r2SCAN gives Mo$_{2}$NbW (Fm$\bar{3}$m) a bulk modulus B of 260 GPa.
PET-OMAD-S (machine-learned potential) predicts that CSi$_{7}$ (P$\bar{4}$m2) has a bulk modulus B of 105 GPa.
PBEsol gives β′-CdAg a bulk modulus B of 98 GPa.
LDA predicts that Ga2AlP2As (I-4m2) has a bulk modulus B of 86 GPa.
PET-OMAD-S (machine-learned potential) predicts that GeSi3 (P-4m2) has a bulk modulus B of 82 GPa.
r2SCAN predicts that InTi$_{2}$Ge (P6$_{3}$/mmc) has a bulk modulus B of 92 GPa.
PBEsol predicts that Al$_{2}$Zr$_{4}$CN (P$\bar{3}$m1) has a bulk modulus B of 139 GPa.
PBEsol predicts that ZnO ((0001)-plane biaxial strain: +2.4%) has a bulk modulus B of 131 GPa. When unstrained ZnO (wurtzite, P63mc) is measured, the bulk modulus is 139 GPa.
PBEsol predicts that L12 Cu$_{3}$Pd has a bulk modulus B of 177 GPa.
LDA gives ZrSiO4 (I41/amd) a bulk modulus B of 236 GPa. Measurements on it find a bulk modulus of 227 GPa (zircon, single crystal, linear P-V fit, static compression XRD).
PET-OMAD-S (machine-learned potential) predicts that AgLaSb$_{2}$ (P4/nmm) (at a pressure of 2 GPa) has a bulk modulus B of 72 GPa. In the lab, AgLaSb2 (P4/nmm) at ambient pressure shows a bulk modulus of 74 GPa (powder, synchrotron XRD in a diamond anvil cell).
RPBE gives Al a bulk modulus B of 84 GPa. Measurements on it find a bulk modulus of 76 GPa (fcc).
PBEsol predicts that C15 Ni$_{2}$La (Fd$\bar{3}$m) has a bulk modulus B of 117 GPa.
PBEsol gives rock-salt ScAs (at a pressure of 5 GPa) a bulk modulus B of 112 GPa.
PBEsol predicts that In$_{2}$ScAlN$_{4}$ (R$\bar{3}$m) has a bulk modulus B of 204 GPa.